How well do first-principles methods describe KPrGeSe4 (P21)?

Volume: calculated: DFT-r2SCAN 30.21 Å³/atom; r²SCAN+rVV10 29.17 Å³/atom; DFT-PBE 31.21 Å³/atom | experiment: 29.20 Å³/atom (298 K, diffraction)